Relaxed structures from a DFT study of Sc on B's site in BN (F-43m)

They can include metastable forms and reference structures, such as a clean host or a free molecule. Learned potentials proposed many of the starting structures, and made any amorphous part.

A periodic cell (B63N64Sc, charge -2), relaxed in DD-RSH-CAM with forces of up to 0.12 eV/Å left:
128
Lattice="-7.2194 0 7.2194 0 7.2194 7.2194 -7.2194 7.2194 0" pbc="T T T"
N -2.703 2.71 2.702
N -4.51 4.517 2.702
N -6.317 6.328 2.708
N -8.114 8.12 2.709
B -5.412 1.808 3.613
B -7.222 3.617 3.612
B -3.606 3.614 3.611
B -9.025 5.413 3.624
B -5.412 5.421 3.616
B -10.823 7.217 3.612
B -7.216 7.224 3.619
B -9.019 9.026 3.618
N -4.509 2.711 4.507
N -6.313 4.517 4.508
N -2.704 4.516 4.506
N -8.119 6.32 4.511
N -4.509 6.321 4.508
N -9.924 8.126 4.509
N -6.313 8.127 4.511
N -8.12 9.93 4.508
B -3.605 1.808 5.406
B -5.412 3.616 5.407
B -1.8 3.611 5.407
B -7.217 5.418 5.406
B -3.608 5.42 5.406
B -9.022 7.223 5.406
B -5.41 7.223 5.406
B -7.216 9.029 5.406
N -6.317 2.717 6.315
N -8.12 4.519 6.311
N -4.51 4.517 6.311
N -9.921 6.32 6.312
N -6.314 6.321 6.313
N -2.707 6.325 6.313
N -11.726 8.122 6.315
N -8.118 8.126 6.313
N -4.512 8.127 6.312
N -9.922 9.93 6.311
N -6.312 9.928 6.311
N -8.116 11.728 6.314
B -10.826 3.614 7.216
B -7.22 3.619 7.225
B -9.021 5.418 7.223
B -5.409 5.417 7.223
Sc -14.432 7.236 7.233
B -10.821 7.221 7.224
B -7.216 7.224 7.222
B -3.612 7.225 7.224
B -9.023 9.03 7.223
B -5.41 9.029 7.223
B -10.825 10.834 7.229
B -7.213 10.828 7.224
B -12.583 9.077 7.261
B -9.063 12.589 7.257
N -8.115 2.722 8.114
N -9.924 4.517 8.117
N -6.312 4.518 8.119
N -11.722 6.326 8.115
N -8.118 6.321 8.116
N -4.512 6.319 8.117
N -9.921 8.127 8.118
N -6.314 8.125 8.116
N -2.712 8.121 8.113
N -8.12 9.928 8.118
N -4.508 9.93 8.117
N -11.69 9.964 8.119
N -9.959 11.703 8.119
N -6.317 11.724 8.114
N -13.341 8.326 8.297
N -8.304 13.341 8.288
B -9.018 3.618 9.014
B -5.403 3.624 9.023
B -10.822 5.421 9.015
B -7.218 5.417 9.017
B -3.618 5.411 9.021
B -9.023 7.222 9.017
B -5.409 7.225 9.017
B -10.813 9.036 9.022
B -7.215 9.03 9.017
B -3.61 9.025 9.014
B -9.028 10.825 9.022
B -5.415 10.829 9.014
B -7.245 12.597 9.046
B -9.055 14.41 9.046
B -12.592 7.259 9.052
B -14.407 9.068 9.052
N -8.119 4.518 9.922
N -9.922 6.321 9.922
N -6.312 6.319 9.921
N -8.12 8.127 9.92
N -4.51 8.126 9.922
N -9.923 9.932 9.924
N -6.313 9.929 9.922
N -11.728 11.735 9.924
N -11.697 8.127 9.954
N -13.533 9.961 9.958
N -8.119 11.707 9.956
N -9.952 13.538 9.953
B -9.02 5.42 10.832
B -10.828 7.231 10.831
B -7.217 7.223 10.829
B -12.626 9.035 10.844
B -9.027 9.036 10.823
B -14.43 10.831 10.833
B -10.826 10.833 10.836
B -12.625 12.631 10.824
N -8.118 6.323 11.722
N -9.955 8.129 11.695
N -6.315 8.123 11.722
N -11.728 9.931 11.728
N -8.12 9.963 11.692
N -13.531 11.704 11.693
N -9.924 11.735 11.728
N -11.698 13.537 11.696
B -9.06 7.261 12.583
B -10.835 9.035 12.623
B -7.253 9.071 12.58
B -12.625 10.826 12.622
B -9.027 10.841 12.621
B -14.401 12.594 12.585
B -10.818 12.631 12.623
B -12.594 14.405 12.583
N -8.299 8.314 13.341
N -13.359 13.351 13.347
N -9.956 9.961 13.533
N -11.697 11.706 13.533
B -9.05 9.06 14.417
B -12.605 12.605 14.416
